Simulation summary

Be2PI (space group P3m1); PBE+D3(BJ); density: 3.715 g/cm³; mean distance to the nearest neighbour: 2.178 Å; lattice constant a: 3.696 Å; lattice constant c: 6.646 Å; mean distance from the P site to its 4 nearest neighbours: 2.111 Å
InFeO3 (space group Pm-3m, cubic); GGA-PBEsol; density: 6.973 g/cm³; mean distance to the nearest neighbour: 2.022 Å; lattice constant a: 3.734 Å; mean distance from the In site to its 12 nearest neighbours: 2.640 Å
NaMgNdHg (space group F-43m, cubic), -2% uniaxial strain along [001]; GGA-PBEsol (remark: not the ground state); density: 6.260 g/cm³; mean distance to the nearest neighbour: 3.233 Å; shortest distance from Nd to its first shell of neighbours: 3.233 Å; longest distance from Nd to its first shell of neighbours: 3.233 Å; mean transverse strain: 0.834 %
Ti4Pt3PdSi8 (space group Pm, monoclinic); GGA-PBE; density: 7.268 g/cm³; mean distance to the nearest neighbour: 2.479 Å; lattice constant a: 5.906 Å; lattice constant b: 3.647 Å; lattice constant c: 11.78 Å; β of the conventional cell: 93.74 °
PtGeSTe (space group R3m, rhombohedral); r²SCAN; density: 8.809 g/cm³; mean distance to the nearest neighbour: 2.646 Å; lattice constant a: 3.889 Å; lattice constant c: 18.45 Å; mean distance from the Pt site to its 3 nearest neighbours: 2.611 Å
C7Si (space group P3m1, trigonal); r²SCAN; density: 3.418 g/cm³; mean distance to the nearest neighbour: 1.575 Å; lattice constant a: 2.664 Å; lattice constant c: 8.866 Å; mean distance from the C site to its 4 nearest neighbours: 1.626 Å
CoIn2TiN4 (space group P-6m2, hexagonal); GGA-PBEsol; density: 6.314 g/cm³; mean distance to the nearest neighbour: 2.023 Å; lattice constant a: 3.378 Å; lattice constant c: 10.44 Å; mean distance from the Co site to its 3 nearest neighbours: 1.950 Å
Sr3Mo2O9 (space group R-3c, rhombohedral); LDA; density: 5.701 g/cm³; mean distance to the nearest neighbour: 2.029 Å; lattice constant a: 9.570 Å; lattice constant c: 13.19 Å; mean distance from the Mo site to its 3 nearest neighbours: 1.791 Å
InBAl2N4 (space group P-42m, tetragonal); GGA-PBEsol; density: 4.784 g/cm³; mean distance to the nearest neighbour: 1.771 Å; lattice constant a: 4.376 Å; lattice constant c: 4.271 Å; mean distance from the B site to its 4 nearest neighbours: 1.650 Å
Hg4CI4 (space group I4/mmm, tetragonal); GGA-PBEsol; density: 9.561 g/cm³; mean distance to the nearest neighbour: 2.774 Å; lattice constant a: 5.245 Å; lattice constant c: 16.69 Å; mean distance from the Hg site to its first shell of neighbours: 2.517 Å
ZrHfN (space group Pmn2_1, orthorhombic); GGA-PBE; density: 9.922 g/cm³; mean distance to the nearest neighbour: 2.249 Å; lattice constant a: 3.274 Å; lattice constant b: 5.466 Å; lattice constant c: 5.308 Å; mean distance from the Hf site to its 3 nearest neighbours: 2.238 Å
cubic lanthanum aluminum oxide (space group Pm-3m, cubic), -1.5% biaxial strain in the (001) plane; GGA-PBEsol; density: 6.750 g/cm³; mean distance to the nearest neighbour: 2.021 Å; shortest distance from O to its first shell of neighbours: 1.857 Å; longest distance from O to its first shell of neighbours: 1.907 Å; strain normal to the (001) plane: 1.129 % [measured: unstrained LaAlO3 (perovskite, R-3c): density 6.532 g/cm³ (from unit-cell volume)]
β-gallium(II) selenide (space group P6_3/mmc, hexagonal); PBE+D3(BJ); density: 5.029 g/cm³; mean distance to the nearest neighbour: 2.459 Å; lattice constant a: 3.769 Å; lattice constant c: 15.96 Å; mean distance from the Se site to its 3 nearest neighbours: 2.475 Å [measured: density 5.03 g/cm³ (hexagonal), a = 3.755, c = 15.94 Å (hexagonal)]
molybdenum monoarsenide (space group P6_3/mmc, hexagonal); r²SCAN; density: 8.776 g/cm³; mean distance to the nearest neighbour: 2.548 Å; lattice constant a: 3.349 Å; lattice constant c: 13.31 Å; mean distance from the As site to its 6 nearest neighbours: 2.551 Å
SrAl2Ga2 (space group P-3m1, trigonal); GGA-PBE (remark: doubtful: the k-mesh, or the interpolation on it, may be too coarse); density: 3.760 g/cm³; mean distance to the nearest neighbour: 2.765 Å; lattice constant a: 4.215 Å; lattice constant c: 8.065 Å; mean distance from the Ga site to its 4 nearest neighbours: 2.673 Å
Hg6PBi (space group P-6m2, hexagonal); PBE+D3(BJ); density: 12.56 g/cm³; mean distance to the nearest neighbour: 3.065 Å; lattice constant a: 6.193 Å; lattice constant c: 5.746 Å; mean distance from the Bi site to its 6 nearest neighbours: 3.097 Å
CP2 (space group Pa-3, cubic); GGA-PBEsol; density: 3.546 g/cm³; mean distance to the nearest neighbour: 2.147 Å; lattice constant a: 5.175 Å; mean distance from the C site to its 6 nearest neighbours: 2.147 Å
IrCoNiSi6 (space group P3m1, trigonal); GGA-PBEsol; density: 6.503 g/cm³; mean distance to the nearest neighbour: 2.316 Å; lattice constant a: 3.855 Å; lattice constant c: 9.489 Å; mean distance from the Ir site to its 8 nearest neighbours: 2.433 Å
LaNi2Si2 (space group I4/mmm, tetragonal); r²SCAN; density: 6.382 g/cm³; mean distance to the nearest neighbour: 2.499 Å; lattice constant a: 4.095 Å; lattice constant c: 9.698 Å; mean distance from the Si site to its 4 nearest neighbours: 2.331 Å [measured: a = 4.112, c = 9.712 Å (polycrystal, Guinier powder X-ray diffraction)]
AuGaZr2O6 (space group Pmm2, orthorhombic); GGA-PBEsol; density: 6.657 g/cm³; mean distance to the nearest neighbour: 2.009 Å; lattice constant a: 3.604 Å; lattice constant b: 9.251 Å; lattice constant c: 4.078 Å; mean distance from the Ga site to its 6 nearest neighbours: 2.347 Å
BaSc2HfO6 (space group R32, rhombohedral); GGA-PBE; density: 6.141 g/cm³; mean distance to the nearest neighbour: 2.069 Å; lattice constant a: 5.735 Å; lattice constant c: 14.29 Å; mean distance from the Hf site to its 3 nearest neighbours: 1.993 Å
wurtzite boron monoarsenide (space group P6_3mc, hexagonal); GGA-PBE; density: 5.114 g/cm³; mean distance to the nearest neighbour: 2.079 Å; lattice constant a: 3.387 Å; lattice constant c: 5.605 Å; shortest distance from B to another atom: 2.079 Å [measured: BAs (zincblende, F-43m): density 5.22 g/cm³ (300 K)]
Cd2TeSe (space group P4mm, tetragonal); rVV10; density: 6.302 g/cm³; mean distance to the nearest neighbour: 2.799 Å; lattice constant a: 4.065 Å; lattice constant c: 6.880 Å; mean distance from the Cd site to its 3 nearest neighbours: 2.899 Å
Pb3Ge5 (space group Cm, monoclinic); GGA-PBE; density: 6.644 g/cm³; mean distance to the nearest neighbour: 2.606 Å; lattice constant a: 16.45 Å; lattice constant b: 4.407 Å; lattice constant c: 7.643 Å; β of the conventional cell: 117.3 °